DFT results

Br substituting for Se in Cs2NbSeCl5 (I4mm) (1 in 4) was studied in r2SCAN, where its theoretical widest gap near the Fermi level equals 1.733 eV and its theoretical gap between filled and empty levels equals 0.000 eV.

A neutral I-on-Te antisite (I_{Te}) in Cl4 Cs2 I2 Te1 (I4/mmm) (36-site supercell) was studied in DD-r2SCANH, where its theoretical widest gap near the Fermi level equals 1.885 eV, its theoretical gap between filled and empty levels equals 1.885 eV, its net spin moment of the cell equals 1 μB and its largest spin moment on one atom equals 0.272 μB.

Within LDA, a neutral missing Se atom (v_{Se}) (3-fold site) in Ca1 Cr2 Se4 (P2/m) (28-site supercell) (remark: doubtful: the moment doesn't fit the electron count, so bands are partly filled on this k-mesh) is found to have a theoretical widest gap near the Fermi level of 0.261 eV and a theoretical gap between filled and empty levels of 0.000 eV.

A neutral Sc vacancy (site 1 of 2) in ScAlN2 (P2/m) (24-atom cell) was studied in HSE06 (remark: doubtful: the moment doesn't fit the electron count, so bands are partly filled on this k-mesh), where its theoretical widest gap near the Fermi level equals 1.131 eV, its theoretical gap between filled and empty levels equals 0.000 eV, its net spin moment of the cell equals 2.497 μB and its largest spin moment on one atom equals 0.331 μB.

A neutral Cd vacancy in cubic CsCdCl3 (Pm-3m) (40-atom cell) was studied in HSE06 (remark: doubtful: the moment doesn't fit the electron count, so bands are partly filled on this k-mesh), where its theoretical widest gap near the Fermi level equals 3.561 eV, its theoretical gap between filled and empty levels equals 0.000 eV, its net spin moment of the cell equals 0.750 μB and its largest spin moment on one atom equals 0.055 μB. In experiments on undoped CsCdCl3 (P63/mmc), the optical gap is 4.75 eV (optical absorption).

Ge-site Ga (Ga_{Ge}) in Al2 Ge2 O8 Sr1 (P-3) (12.5% Ga substitution) was studied in r2SCAN, where its theoretical widest gap near the Fermi level equals 3.470 eV and its theoretical gap between filled and empty levels equals 1.112 eV.

Within HSE06, HgZn5S6 (P3m1) is found to have a theoretical widest gap near the Fermi level of 1.982 eV and a theoretical gap between filled and empty levels of 1.982 eV.

Al-site Ru (Ru_{Al}) in Al1 Nb1 O6 Sr2 (Fm-3m) (1 out of 4) was studied in r2SCAN+D3(BJ)-ATM (remark: doubtful: the run may have ended in a false, metastable or unconverged electronic or spin state), where its theoretical widest gap near the Fermi level equals 1.553 eV and its theoretical gap between filled and empty levels equals 0.000 eV.